DFT results

In experiments on NaLiZnS2 (alloy, P-3m1), the band gap is 3.41 eV (UV-Vis transmission). Calculations on the sodium lithium zinc sulfide NaLiZnS2 (#156) with r2SCAN yield a calculated Eg of 2.47 eV. With r2SCAN, we obtain for Ni2Ga3 intermetallic (#164) a density of 7.98 g/cm³, an energy above the convex hull of competing phases of -42 meV atom⁻¹, an energy of cohesion of 3.99 eV per atom and a density of states at the Fermi level of 0.26 per eV per atom. With r2SCAN+rVV10, we obtain for the (100) facet of Sc3BeBi intermetallic (#221) a specific surface energy of 1.17 J m⁻². Experimentally, ZrTe (P-6m2) has a volume of 23.68 Å³/atom (diffraction). Calculations on the zirconium telluride ZrTe (#129) with PBE yield a volume per atom of 25.9 Å³ per atom. With r2SCAN, we obtain for the (061) surface of PdAl12 (Cmmm) a specific surface energy of 1.00 J m⁻². Calculations on S in Al48N48 at +1.3% strain with VASP (PBEsol, Makov-Payne) yield a depth of the (+1/−1) charge-state transition level of -0.289 eV, an effective correlation energy U of 0.694 eV and an energy for optical ionization of 0.488 eV. With r2SCAN+rVV10, we obtain for RaPtCu (P63/mmc) a volume per atom of 25.3 Å³ per atom. Calculations on Fe2VSi (Fm-3m) with r2SCAN yield a net magnetic moment μ of 0.00 μ_B/atom. Calculations on a BaGeO3(11-23) slab (#148) with DD-RSH-CAM, with the vacuum from r2SCAN+rVV10 yield an IP (DD-RSH-CAM, most stable surface) of 8.29 eV and an electron affinity χ calculated with DD-RSH-CAM of 1.99 eV. Experiment gives Pt3In (Pm-3m) a density of 18.33 g/cm³ (yixunite, given as specific gravity). With r2SCAN, we obtain for L12 Pt3In (#221) a density of 17.97 g/cm³, an energy above the convex hull of competing phases of -38 meV atom⁻¹, an energy of cohesion of 5.29 eV per atom and a density of states at the Fermi level of 0.78 per eV per atom. Measurements on CrO3 (Ama2) find a formation enthalpy of -140 kcal/mol (298 K). Calculations on the chromium oxide CrO3 (#40) with r2SCAN+U yield an E_f of -1.49 eV per atom. When MnZn (Pm-3m) is measured, the volume is 14.47 Å³/atom (diffraction). Calculations on B2 MnZn with r2SCAN yield a volume per atom of 14.1 Å³ per atom. Calculations on Ba2CuO2I (Pmmn) (gap: HSE06, wavelength: 589, thickness: 500) with r2SCAN+rVV10 yield a calculated Kane energy at the minimum direct band gap of 0.02 eV. Measurements on Au (Fm-3m) find a mean surface energy of 1.41 J/m² (near melting point). With PBE, we obtain for an Au(211) slab a specific surface energy of 0.82 J m⁻². With r2SCAN, we obtain for La3Ni4 (Immm) a calculated Eg of 0.00 eV. Calculations on ThNF (#166) with r2SCAN+D4 yield a net magnetic moment μ of 0.00 μ_B/atom.